Calculated properties

## K3RbF2Cl2 in Pm
PET-MAD-S 1.6 (machine-learned potential) results
volume per atom: 28 Å³/atom

## ZnMg₂O₃ in P2/m, monoclinic, substitutional lithium impurity at the zinc site (LiZn), 1-in-8 replacement
DFT-PBEsol results
substitution energy: 0.1 eV

## ordered Mg₀.₆Zn₀.₄O in Immm, orthorhombic, (001) surface, 22.5 Å thick film
DFT (r2SCAN) results
remark: doubtful: it includes the strain energy of another functional's geometry
E_surf: 2.4 J m-2

## LaB₆ in Pm3̄m, cubic, neutral boron vacancy (VB), in the boron-rich limit, using a cell of 28 atoms
DFT-PBEsol results
E_f: 3.5 eV

## ordered TiSi₀.₅Ge₀.₅ in Pm, monoclinic, substitutional zinc impurity at the silicon site (ZnSi) (site 1 of 4), 1-in-8 replacement
DFT-PBEsol results
density of states within about 0.4 eV of the Fermi energy: 0.590 states/eV per atom

## ordered W₀.₅Mo₀.₅Se₂ in Pmma, orthorhombic, neutral selenium vacancy (VSe) (next to 1 Mo and 2 W), 24-atom host supercell
HSEsol results
calculated maximum gap around the Fermi energy: 0.928 eV
calculated gap between the highest occupied and lowest unoccupied levels: 0.928 eV
measured: W0.5Mo0.5Se2 (monolayer, P63/mmc): optical gap = 1.57 eV (monolayer, 300 K, photoluminescence)

## GeBiSbTe₄ in R3m, rhombohedral, 2D slab, 2 ML
vdW-DF results
remark: doubtful
IP: 5.2 eV

## TiGeSi in Fdd2, orthorhombic
DFT-PBE results
density of states within about 0.2 eV of the Fermi energy: 0.364 states/eV per atom

## ScGaO3 in Cm, Cd substituting for Sc (6-fold site), 1 in 6
DFT (r2SCAN) results
cell length a: 11.95 angstrom
unit-cell parameter b: 3.116 angstrom
unit-cell edge length c: 6.462 angstrom
average distance from the impurity site to the 6 nearest atoms: 2.307 angstrom
volumetric strain based on volume per atom: 2.177 %

## LaH₂F in P6/mmm, hexagonal, substitutional oxygen impurity at the hydrogen site (OH), O doping level: 4.17%
DFT-PBEsol results
cell length a: 4.151 angstrom
unit-cell edge length c: 4.610 angstrom
average distance from the impurity site to the 6 nearest atoms: 2.388 angstrom
volumetric strain based on volume per atom: 0.653 %

## HfLiKN₂ in Pmm2, orthorhombic, neutral lithium vacancy (VLi), 30-atom supercell, referenced to the pure elements
PET-OMat-S (machine-learned potential) results
E_f: 2.4 eV

## Mo3SSe4Te in Cm
PBE+D3(BJ) results
cell length a: 12.96 angstrom
unit-cell parameter b: 3.298 angstrom
unit-cell edge length c: 9.971 angstrom